{"formula": "intermetallic TaRh2Al (110)", "sg": "P4/mmm", "case": "8.1 Å thick layer", "xc": "r2SCAN meta-GGA", "surface energy [J/m2]": 2.57}
{"formula": "Zn3AsPO8", "sg": "P1", "xc": "DFT (PBEsol)", "static permittivity": 9.9}
{"formula": "cesium palladium hydride Cs2PdH4", "sg": "P42/mnm", "case": "H_i^0 defect, 28-atom supercell, referenced to the pure elements", "xc": "HSE06 hybrid DFT", "defect formation energy [eV]": 0.97}
{"formula": "Y5Sn3", "sg": "I4/mcm", "xc": "DFT-LDA", "remark": "doubtful: it includes the strain energy of another functional's geometry", "energy of formation [eV/atom]": -0.75, "experiment": "Y5Sn3 (P63/mcm): formation enthalpy -582.4 kJ/mol (calorimetry)"}
{"formula": "ZnTe", "sg": "R-3m", "case": "sheet, 1 layer", "xc": "rSCAN", "mean electron mass [m_e]": 0.11}
{"formula": "iron telluride Fe2Te", "sg": "P-3m1", "xc": "r2SCAN+rVV10", "net moment [μB/atom]": 1.93}
{"formula": "silver copper tin selenide Ag2CuSnSe4", "sg": "I-4", "case": "(100) face, 8.8 Å thick layer", "xc": "HSEsol", "remark": "doubtful: it includes the strain energy of another functional's geometry", "surface energy [J/m2]": 0.51}
{"formula": "cadmium zinc sulfide CdZn2S3", "sg": "Imm2", "case": "V_S^0 defect (next to 1 Cd and 3 Zn), 30-site supercell", "xc": "r2SCAN+D3(BJ)-ATM", "computed widest gap near the Fermi level [eV]": 2.352, "computed gap between filled and empty levels [eV]": 2.352}
{"formula": "Sn2HfS2Se4", "sg": "C2/m", "case": "ultrathin sheet, layer count 2", "xc": "HISS+SOC", "computed smallest direct gap [eV]": 1.829}
{"formula": "HgLi2SiSe4", "sg": "I-42m", "case": "V_Se^0 defect, 32-atom supercell, referenced to the pure elements", "xc": "DFT-LDA", "remark": "doubtful: it includes the strain energy of another functional's geometry", "defect formation energy [eV]": 2.48}
{"formula": "SiSn", "sg": "P4322", "case": "(001) surface, 5.9 Å film, hydrogen-capped", "xc": "DFT (PBEsol)", "computed smallest direct gap [eV]": 1.836}
{"formula": "niobium tungsten telluride NbWTe4", "sg": "P-3m1", "case": "V_W^0 defect, 48-site supercell", "xc": "DFT-LDA", "remark": "doubtful: the cells may differ in a second way, such as a distortion that only some of them made, so their differences needn't come from the stated change", "density of states within about 0.4 eV of the Fermi level [states/eV per atom]": 0.621}
{"formula": "Fe2Ni3Cu", "sg": "P4/mmm", "case": "(110) surface, 5.3 Å film", "xc": "DFT (PBEsol)", "surface energy [J/m2]": 2.60}
{"formula": "RhCo3Ag2", "sg": "P1", "xc": "DFT (PBEsol)", "net moment [μB/atom]": 0.96}
{"formula": "Sc4Au3Sn", "sg": "R-3m", "case": "Al substituting for Sn, 1 in 4", "xc": "r2SCAN+SOC", "density of states within about 0.4 eV of the Fermi level [states/eV per atom]": 0.687}
{"formula": "intermetallic Hf2MoPd", "sg": "Fm-3m", "case": "Pd_Mo^0 defect, 32-site supercell", "xc": "AM05", "density of states within about 0.4 eV of the Fermi level [states/eV per atom]": 0.627}
{"formula": "ordered HgSe0.5Te0.5 (110)", "sg": "Pmn21", "case": "4.0 Å thick layer", "xc": "HSE06 hybrid DFT", "ionization energy [eV]": 5.93}
{"formula": "chromium cobalt telluride Cr3CoTe8", "sg": "C2/m", "case": "ultrathin sheet, 1 layer thick", "xc": "HSE06 hybrid DFT", "computed band gap [eV]": 0.00}
{"formula": "intermetallic Sc3Rh4Cu (10-10)", "sg": "R-3m", "case": "6.4 Å thick layer", "xc": "rev-vdW-DF2", "remark": "doubtful: it includes the strain energy of another functional's geometry", "surface energy [J/m2]": 2.11}
{"formula": "yttrium niobium carbide Y2Nb16C9", "sg": "R3m", "case": "well-separated dopants", "xc": "r2SCAN meta-GGA", "density of states within about 0.4 eV of the Fermi level [states/eV per atom]": 0.550, "interaction energy of the pair (negative for attraction) [eV]": -0.157}
{"formula": "strontium palladium germanide SrPd2Ge2", "sg": "I4/mmm", "case": "(100) face, 4.4 Å thick layer", "xc": "DFT (PBEsol)", "surface energy [J/m2]": 1.01}
{"formula": "intermetallic BaMgPt2Zn", "sg": "I-4m2", "xc": "r2SCAN+SOC", "density of states within about 0.4 eV of the Fermi level [states/eV per atom]": 0.348}
{"formula": "NiPtTe10", "sg": "C2/m", "xc": "DFT (PBEsol)", "density of states within about 0.4 eV of the Fermi level [states/eV per atom]": 0.435, "shear modulus (Hill average) [GPa]": 22.57, "Young's modulus (Hill average) [GPa]": 57.66, "highest zone-centre vibration of the computed cell [cm⁻¹]": 223.3, "energy of mixing from PtTe5 and NiTe5 in the P2/m structure [meV/atom]": 2.651, "Poisson's ratio (Hill average)": 0.277}
{"formula": "indium gold zirconium telluride InAuZrTe3", "sg": "P21/m", "case": "(010) face, 8.1 Å thick layer", "xc": "HISS", "computed band gap [eV]": 1.14}